Crystal & Symmetry & Method & Average volume per atom [Å3/atom] & experiment \\
\hline
ScSb & P63/mmc & r2SCAN & 25.7 & ScSb (Fm-3m): volume 25.05 Å³/atom (diffraction) \\